Calculated properties

half-Heusler TaIrGe, +2% equibiaxial strain in (110) by rSCAN -> volume 18 Å3/atom
HfZr<sub>4</sub>S<sub>3</sub>Se<sub>7</sub> (space group P3m1, no. 156) by rVV10 -> volume 25 Å3/atom
LuInV<sub>2</sub>O<sub>8</sub> (space group I-4m2, no. 119) by CHGNet 0.3.0 (machine-learned potential) -> volume 13 Å3/atom
Li<sub>3</sub>PS<sub>4</sub> (space group P-43m, no. 215) by r2SCAN -> volume 27 Å3/atom
Ge4SF6 (space group R3), at 4.5 GPa by rVV10 -> volume 15 Å3/atom
tetragonal BaO<sub>2</sub> (space group I4/mmm, no. 139), uniaxial strain ε = -3% along [100] by PBEsol -> volume 16 Å3/atom [experiment: unstrained BaO2 (I4/mmm): volume 16.33 Å³/atom (diffraction)]
FePO (space group P2<sub>1</sub>/c, no. 14) by PBEsol -> volume 10 Å3/atom
Ti<sub>10</sub>CdIn (space group C2/m, no. 12) by r2SCAN -> volume 18 Å3/atom
RbTlPdF3Br (space group Pm) by vdW-DF -> volume 25 Å3/atom
TlGaAl<sub>3</sub>As<sub>5</sub> (space group Imm2, no. 44) by r2SCAN+rVV10 -> volume 24 Å3/atom
Ti2Ag (space group I4/mmm), -1.5% uniaxial strain along [001] by WC -> volume 17 Å3/atom
CdGa<sub>4</sub>Bi<sub>4</sub>Te (space group R3m, no. 160), +3% equibiaxial strain in (11-20) by PET-OMat-S+D3(BJ) (machine-learned potential) -> volume 34 Å3/atom
TiSSe (space group R-3m, no. 166) by HSE06+D3(BJ) -> volume 19 Å3/atom
CaAg<sub>3</sub>Ga (space group I4mm, no. 107) by r2SCAN-L -> volume 21 Å3/atom
SiSn (space group P6<sub>3</sub>mc, no. 186) by PET-OMat-S (machine-learned potential) -> volume 28 Å3/atom
W<sub>3</sub>NbMo<sub>2</sub>Ru<sub>3</sub>Ni<sub>3</sub> (space group P-1, no. 2) by PBEsol -> volume 14 Å3/atom
InAl<sub>2</sub>GaO<sub>6</sub> (space group Cm, no. 8) by SevenNet-0 (machine-learned potential) -> volume 11 Å3/atom
Y<sub>2</sub>CuAgSn (space group Amm2, no. 38), pressure: 6 GPa by PBEsol -> volume 20 Å3/atom
CoCN<sub>2</sub> (space group P6<sub>3</sub>/mmc, no. 194) by HSE06 -> volume 9 Å3/atom
Ag<sub>2</sub>ZnSiS<sub>2</sub>TeSe (space group Cm, no. 8) by BEEF-vdW -> volume 25 Å3/atom
Ag<sub>2</sub>Cu<sub>2</sub>TiTe<sub>4</sub> (space group I-42m, no. 121) by r2SCAN -> volume 27 Å3/atom
MoRh5 (space group P-62m) by PET-OMAD-S (machine-learned potential) -> volume 14 Å3/atom
Cu4MnSe4 (space group I-42m), at 16 GPa by HSE06 -> volume 17 Å3/atom
PdNi<sub>2</sub>Zn (space group P4/mmm, no. 123) by r2SCAN -> volume 12 Å3/atom